Calculated properties

Calculations on Sr$_{2}$TiHfO$_{6}$ (I4/m) with DFT (PBE) yield an atomic volume of 13 Å^3/atom.
Experimentally, LiRuIn2 (Fm-3m) has a volume of 16.69 Å³/atom (diffraction). Calculations on LiRuIn$_{2}$ (Fm$\bar{3}$m) with PET-OMAD-S (machine-learned potential) yield an atomic volume of 17 Å^3/atom.
When AlAs (F-43m) is measured, the volume is 22.67 Å³/atom (diffraction). Calculations on wurtzite AlAs with WC yield an atomic volume of 23 Å^3/atom.
Experiment gives Li2O (Fm-3m) at ambient pressure a volume of 8.23 Å³/atom (diffraction). Calculations on antifluorite Li$_{2}$O (under an applied pressure of 4 GPa) with PET-MAD-S 1.6 (machine-learned potential) yield an atomic volume of 8 Å^3/atom.
With MACE-MPA-0 (machine-learned potential), we obtain for TlGaTeSe (Ama2) an atomic volume of 31 Å^3/atom.
Experimentally, AlCu (C2/m) has a volume of 14.03 Å³/atom (diffraction). Calculations on AlCu (P3m1) with MACE-MPA-0 (machine-learned potential) yield an atomic volume of 14 Å^3/atom.
With PET-OMat-S (machine-learned potential), we obtain for Co$_{5}$Pd (Amm2) ((001) biaxial strain, ε = +3%) an atomic volume of 12 Å^3/atom.
With PET-OMat-S (machine-learned potential), we obtain for ordered PtGe$_{0.5}$Si$_{0.5}$ (Pmc2$_{1}$) ((001) biaxial strain, ε = -1%) an atomic volume of 16 Å^3/atom.
Calculations on Sn$_{2}$Si$_{3}$CGe$_{4}$ (R3m) with PET-MAD-S 1.6 (machine-learned potential) yield an atomic volume of 22 Å^3/atom.
When NaGaSi2O6 (C2/c) is measured, the volume is 10.41 Å³/atom (190 K, diffraction). With PET-OMat-S+D3(BJ) (machine-learned potential), we obtain for Ga-jadeite (NaGaSi$_{2}$O$_{6}$) an atomic volume of 11 Å^3/atom.
When Fe2Sn (P63/mmc) is measured, the volume is 13.45 Å³/atom (diffraction). Calculations on Fe$_{2}$Sn (Cmmm) with DFT (PBEsol) yield an atomic volume of 14 Å^3/atom.
With DFT (PBEsol), we obtain for GdZnPO (R$\bar{3}$m) (uniaxial strain ε = -0.5% along [1$\bar{1}$00]) an atomic volume of 16 Å^3/atom.
Calculations on Y$_{4}$P$_{2}$Te$_{3}$ (P$\bar{4}$3m) with PET-MAD-S 1.6 (machine-learned potential) yield an atomic volume of 36 Å^3/atom.
With DFT (PBEsol), we obtain for Ta$_{3}$Nb$_{3}$V$_{2}$N$_{8}$ (P3m1) (uniaxial strain ε = -3% along [11$\bar{2}$0]) an atomic volume of 10 Å^3/atom.
With PET-MAD-S 1.6 (machine-learned potential), we obtain for Hf$_{2}$CN (P4/mmm) ((100) biaxial strain, ε = +1%) an atomic volume of 12 Å^3/atom.
With PET-OMAD-S (machine-learned potential), we obtain for GaAl$_{2}$N$_{3}$ (Cm) (Cm site ordering, fraction of unlike pairs = 44%) an atomic volume of 11 Å^3/atom.
With DFT (PBE), we obtain for YInN2 (P4/mmm) an atomic volume of 14 Å^3/atom.
Calculations on TaGeSi (P2) (under an applied pressure of 8 GPa) with r2SCAN meta-GGA yield an atomic volume of 15 Å^3/atom.
With DFT (PBEsol), we obtain for ordered Sn$_{0.1}$Si$_{0.4}$Ge$_{0.5}$ (I$\bar{4}$m2) an atomic volume of 23 Å^3/atom.
In the lab, BaSnS2 (P21/c) shows a volume of 28.57 Å³/atom (diffraction). With r2SCAN+D3(BJ)-ATM, we obtain for BaSnS$_{2}$ (P2$_{1}$/c) an atomic volume of 29 Å^3/atom.
Calculations on Ti3NiSi8 (Pm-3m) with DFT (PBEsol) yield an atomic volume of 16 Å^3/atom.
With DFT (PBE), we obtain for ordered Zr$_{0.75}$Hf$_{0.25}$O$_{2}$ (I$\bar{4}$2m) an atomic volume of 11 Å^3/atom.
Calculations on Ge$_{7}$S$_{2}$Se$_{5}$ (C2/m) with PET-MAD-S 1.6 (machine-learned potential) yield an atomic volume of 22 Å^3/atom.
With MACE-MPA-0 (machine-learned potential), we obtain for SnCdSe2 (R-3m) an atomic volume of 26 Å^3/atom.
In experiments on unstrained Li2AgSb (F-43m), the volume is 17.83 Å³/atom (diffraction). Calculations on Li$_{2}$AgSb (Cmcm) ((001) biaxial strain, ε = +0.8%) with PET-MAD-S 1.6 (machine-learned potential) yield an atomic volume of 21 Å^3/atom.
With GFN1-xTB (tight binding), we obtain for ordered WS$_{0.5}$Se$_{1.5}$ (P$\bar{3}$m1) (P$\bar{3}$m1 site ordering, fraction of unlike pairs = 20%) an atomic volume of 18 Å^3/atom.
Calculations on FePtNi$_{2}$ (R$\bar{3}$m) (uniaxial strain ε = +1% along [0001]) with SevenNet-l3i5 (machine-learned potential) yield an atomic volume of 13 Å^3/atom.
Calculations on perovskite KNiF$_{3}$ ((001) biaxial strain, ε = +1.6%) with RPBE (remark: doubtful) yield an atomic volume of 14 Å^3/atom.
With rigid-ion Morse (force field), we obtain for Sr$_{2}$ZrSnO$_{6}$ (I4/m) (uniaxial strain ε = +1.6% along [001]) an atomic volume of 14 Å^3/atom.
With DFT-LDA, we obtain for BaSn$_{2}$O$_{3}$ (P4/nmm) an atomic volume of 21 Å^3/atom.
With PET-OMAD-S (machine-learned potential), we obtain for ordered HgTe$_{0.6}$S$_{0.4}$ (I4/mmm) an atomic volume of 25 Å^3/atom.
With PET-MAD-S 1.6 (machine-learned potential), we obtain for ordered Rb$_{0.6}$Na$_{0.4}$Br (I4/mmm) an atomic volume of 36 Å^3/atom.